Calculated properties

TiZrSrBaO6 (Pmmm, No. 47) / MACE-MPA-0 (machine-learned potential) / elastic Debye temperature θD 554.0 K
platinum dibismuthide (PtBi2) (I4/mmm, No. 139) / DFT-PBE / elastic Debye temperature θD 118.6 K [experiment: PtBi2 (cubic beta phase, Pa-3): Debye temperature 199 K (single crystal, calorimetric, relaxation calorimetry)]
PbTiSrBaO6 (Pmm2, No. 25) / DFT-PBE (remark: doubtful) / elastic Debye temperature θD 371.5 K
Fe3Co2Ni7 (P2/m) / MEAM (force field) / elastic Debye temperature θD 486.1 K
Hg2As3I (C2/c) / DFT-PBEsol / elastic Debye temperature θD 169.9 K
PtPd5Si3 (Amm2) / DFT-PBEsol / elastic Debye temperature θD 332.9 K
TaW3Mo (Fmm2) / DFT-PBEsol / elastic Debye temperature θD 363.7 K
ZnHg3Se2S2 (Pm, No. 6) / PET-MAD-S 1.6 (machine-learned potential) / elastic Debye temperature θD 170.4 K
Te5Se (C2, No. 5) / MACE-MPA-0+D3(BJ) (machine-learned potential) (remark: doubtful) / elastic Debye temperature θD 137.1 K
hafnium tungsten nitride (HfWN2) (P-6m2, No. 187) / DFT (LDA) / elastic Debye temperature θD 566.3 K
indium gallium antimonide (InGa2Sb3) (Imm2, No. 44) / DFT-PBEsol (remark: doubtful) / elastic Debye temperature θD 224.8 K
magnesium cadmium zinc oxide (Mg2CdZnO4) (R3m, No. 160) / DFT-PBE / elastic Debye temperature θD 534.1 K